Crystal	Symmetry	System	Functional	Remark	Result	lab value
orthorhombic Ag2BeI2Br2	Fmm2	-	DFT (LDA)	doubtful	hole mass (harmonic mean over directions) 0.998 m_e	-
orthorhombic ZnCa2AsSb	Cmc21	-	SevenNet-0 (machine-learned potential)	without LO-TO splitting	highest zone-center phonon 192 cm⁻¹	-
rhombohedral Al2MgSr	R3m	-	DFT-PBEsol	-	lowest optical phonon at the zone centre (negative if imaginary) 73.89 cm⁻¹	-
hexagonal Ga2CuAuO4	P-6m2	-	DFT-PBEsol	-	shear modulus (Hill average) 59.98 GPa; Young's modulus (Hill average) 161.2 GPa; elastic constant C11 250.1 GPa; elastic constant C12 95.83 GPa; elastic constant C13 111.2 GPa	-
tetragonal NbBaNO2	P4mm	-	PBEsol+DMFT	-	largest lasting moment of a d shell in the paramagnet 0.039 μB; largest instantaneous moment of a d shell 1.461 μB	-
3R-ScCuO2	-	-	DFT-PBEsol	-	density of states within about 0.2 eV of the Fermi level 0.809 states/eV per atom; mean Fermi velocity 2.007 10⁵ m/s; spin polarisation near the Fermi level -45.53 %; largest spin moment on one atom 0.672 μB	-
tetragonal TaCs2SCl5	I4mm	-	DD-RSH-CAM	-	theoretical smallest direct gap 5.144 eV	-
trigonal Al3GaAsSb3	P3m1	+1.2% axial strain in the [0001] direction	PBEsol+D3(BJ)	-	lowest optical phonon at the zone centre (negative if imaginary) 38.34 cm⁻¹	-
trigonal PbSrF6	P312	-	DFT-r2SCAN	-	volume 18.1 Å³ per atom	PbSrF6 (P42/mmc): volume 15.20 Å³/atom (diffraction)
Mg6AlGe	P4/mmm	-	LAK	-	volume 20.1 Å³ per atom	-
tetragonal BaSe2S	P-421m	-	PBEsol+D3	-	formation energy -1.09 eV per atom	-
tetragonal Pb2Ru	I4/mcm	-	r2SCAN-L	-	density of states within about 0.4 eV of the Fermi level 0.916 states/eV per atom	-
tetragonal Pt4Hf	I4/m	with the lattice vectors of VPt4	HSEsol	-	theoretical band gap 0.00 eV	-
tetragonal NiCdOS	P4/nmm	-	DFT-PBEsol	-	elastic constant C33 71.68 GPa; elastic constant C44 4.81 GPa; Poisson's ratio (Hill average) 0.383	-
rhombohedral Bi2CaS4	R-3m	-	DFT-HSE06	-	theoretical smallest direct gap 1.861 eV	-
CsYHgSe3	Cmcm	-	revTPSS	-	theoretical band gap 1.61 eV	band gap 2.54 eV (single crystal, (001) face, single-crystal optical absorption)
orthorhombic Au3Ta	Pmmn	-	MACE-MPA-0 (machine-learned potential)	-	volume 17.4 Å³ per atom	-
monoclinic Hg2CdMgSeTe3	Cm	-	r2SCAN-L	-	theoretical band gap 0.35 eV	-
InPbI2Br	Cm	-	DFT-r2SCAN	-	theoretical band gap 1.90 eV	-
tetragonal Al2In2NSb3	P-4m2	-	DFT-r2SCAN	-	density 5.187 g/cm³; mean distance to the nearest neighbour 2.517 Å; lattice constant a 4.237 Å; lattice constant c 11.82 Å; mean distance from the N site to its 4 nearest neighbours 2.325 Å	-
B19 RhMo	-	+2.4% axial strain in the [010] direction	HISS	without LO-TO splitting	highest zone-center phonon 228 cm⁻¹	-
tetragonal AlCaSr2	P4mm	-	r2SCAN-L	-	volume 39.0 Å³ per atom	-
ZrSSe	P-3m1	on the lattice of PtSSe	r2SCAN+D3(BJ)	-	theoretical band gap 0.00 eV	ZrSSe (P-3m1): band gap 1.46 eV (single crystal, n-type, approximate)
tetragonal Ga2CdO4	P-42m	under biaxial strain of -1.2% in the (001) plane	r2SCAN+D4	without LO-TO splitting	highest zone-center phonon 695 cm⁻¹	-
hexagonal IrB	P-6m2	-	r2SCAN+SOC	-	theoretical band gap 0.00 eV	-
orthorhombic Al3GaPAs3	Amm2	under biaxial strain of +1.5% in the (001) plane	PET-OMat-S (machine-learned potential)	-	mean lattice thermal conductivity at 300 K 35.63 W/(m K); mean lattice thermal conductivity at 300 K with a single isotope of each element 36.12 W/(m K)	-
orthorhombic NbInO4	Pnc2	-	HSE06+BSE	-	binding energy of the lowest direct exciton 0.550 eV; refractive index at 589 nm with excitons 2.325	-
Co2AuSi2	P4/mbm	-	DFT-HSE06	-	density of states within about 0.2 eV of the Fermi level 0.214 states/eV per atom	-
tetragonal BeTe	P42/mnm	at a pressure of 1 GPa	DFT-PBEsol	-	lowest optical phonon at the zone centre (negative if imaginary) 14.78 cm⁻¹; mean lattice thermal conductivity at 300 K 25.38 W/(m K); lattice thermal conductivity across the c axis at 300 K 20.03 W/(m K); lattice thermal conductivity along the c axis at 300 K 36.08 W/(m K); mean lattice thermal conductivity at 300 K with a single isotope of each element 29.88 W/(m K)	-
rhombohedral Ga2B5N6P	R3m	-	DFT-PBEsol	-	elastic constant C33 672.7 GPa; elastic constant C44 133.7 GPa; Poisson's ratio (Hill average) 0.247; Vickers hardness (empirical estimate) 22.98 GPa; longitudinal speed of sound in a polycrystal 10.07 km/s; transverse speed of sound in a polycrystal 5.833 km/s	-
rhombohedral ScNa2O6Br	R-3	-	MACE-MPA-0 (machine-learned potential)	-	volume 11.6 Å³ per atom	-
tetragonal ScAgFr2Br2Cl4	I4/mmm	-	TM	-	hole mass (harmonic mean over directions) 0.797 m_e	-